How well do first-principles methods describe Sc(NH3)2Cl3 (P-1)?

Volume
- calculated, r2SCAN+rVV10: 13.18 Å³/atom
- experiment: 13.80 Å³/atom (diffraction)